First-principles data

According to HSE06, La2AlO3N (I4mm) has a magnetic moment per atom of 0.00 Bohr magnetons per atom. According to r²SCAN, CsMgN₉ (R3̄, rhombohedral) has a magnetic moment per atom of 0.00 Bohr magnetons per atom. According to r2SCAN+rVV10, Be₃MgBa₂P₄ (C222, orthorhombic) has a magnetic moment per atom of 0.00 Bohr magnetons per atom. At the GGA-PBE level, SnF₃ (Imma, orthorhombic) shows a magnetic moment per atom of 0.00 Bohr magnetons per atom. At the r²SCAN level, AgSr₄PSe₂ (Cmmm, orthorhombic) shows a magnetic moment per atom of 0.00 Bohr magnetons per atom. According to r²SCAN, Tc₅Si₃ (I4/mcm, tetragonal) has a magnetic moment per atom of 0.00 Bohr magnetons per atom. At the r2SCAN+rVV10 level, Na3AlP2 (Ibam) shows a magnetic moment per atom of 0.00 Bohr magnetons per atom. At the GGA-PBE level, YSc2O4 (Cmcm) shows a magnetic moment per atom of 0.00 Bohr magnetons per atom. At the r2SCAN+U level, FeF3 (Cmmm) shows a magnetic moment per atom of 0.00 Bohr magnetons per atom. At the GGA-PBE level, Mg3Rh5B2 (P4/mbm) shows a magnetic moment per atom of 0.00 Bohr magnetons per atom. According to r2SCAN+rVV10, Sr₂RbI₄Br (I4/mcm, tetragonal) has a magnetic moment per atom of 0.00 Bohr magnetons per atom. According to r2SCAN+rVV10, TlCsF₂ (C2/c, monoclinic) has a magnetic moment per atom of 0.00 Bohr magnetons per atom. According to r2SCAN+U, Cr₅Na₃O₈ (P2/m, monoclinic) (remark: the magnetic order is undecided) has a magnetic moment per atom of 0.31 Bohr magnetons per atom. According to vdW-DF3-opt2, MgSiTe3 (C2/m) has a magnetic moment per atom of 0.00 Bohr magnetons per atom. At the r2SCAN+U level, CrKCl₃ (I4/mcm, tetragonal) shows a magnetic moment per atom of 0.80 Bohr magnetons per atom. At the r²SCAN level, LuOCl (C2/m) shows a magnetic moment per atom of 0.00 Bohr magnetons per atom. At the r2SCAN+U level, TaMn₃O₆ (P1, triclinic) shows a magnetic moment per atom of 0.40 Bohr magnetons per atom. According to r2SCAN+U, Mn₄O₃F₄ (Fdd2, orthorhombic) has a magnetic moment per atom of 0.00 Bohr magnetons per atom. At the HSE06+D3 level, Ga₂ZnSiAs₄ (I4̄2m, tetragonal) shows a magnetic moment per atom of 0.00 Bohr magnetons per atom. According to r²SCAN, Rh₉Th₂B₆ (P6/mmm, hexagonal) has a magnetic moment per atom of 0.00 Bohr magnetons per atom. According to r2SCAN+U+rVV10, Mn₂CoO₄ (Cm, monoclinic) has a magnetic moment per atom of 0.71 Bohr magnetons per atom. When Mn2CoO4 (spinel) is measured, the saturation moment per atom is 0.014 μB (4 K). At the HSEsol level, GaCsGe₂Te₆ (P1, triclinic) shows a magnetic moment per atom of 0.00 Bohr magnetons per atom. At the r²SCAN level, Tb3Pd3Sb4 (I-43d) (remark: 4f moments left out) shows a magnetic moment per atom of 0.00 Bohr magnetons per atom. At the r²SCAN level, Sr3Sn5 (P-62m) shows a magnetic moment per atom of 0.00 Bohr magnetons per atom. According to r²SCAN, GdScTa2B6 (Amm2) has a magnetic moment per atom of 0.00 Bohr magnetons per atom. At the r²SCAN level, ScYGe₂ (Amm2, orthorhombic) shows a magnetic moment per atom of 0.00 Bohr magnetons per atom. According to r²SCAN, Na₂SiS₃ (Cmc2₁, orthorhombic) has a magnetic moment per atom of 0.00 Bohr magnetons per atom. According to r²SCAN, RhUSi (Pnma, orthorhombic) has a magnetic moment per atom of 0.00 Bohr magnetons per atom. When RhUSi (Pnma) is measured, the saturation moment per atom is 0.1903 μB (single crystal, 2 K, SQUID magnetometry). According to r2SCAN+rVV10, ThBaBr₆ (R3̄, rhombohedral) has a magnetic moment per atom of 0.00 Bohr magnetons per atom. According to GGA-PBE, FeY₃Li₃Ge₂ (P6̄2m, hexagonal) has a magnetic moment per atom of 0.00 Bohr magnetons per atom. At the r2SCAN+rVV10 level, Sr2CuO2I2 (I4/mmm) shows a magnetic moment per atom of 0.00 Bohr magnetons per atom. At the GGA-PBE level, Mn4Fe2BeSi2 (Amm2) shows a magnetic moment per atom of 0.97 Bohr magnetons per atom.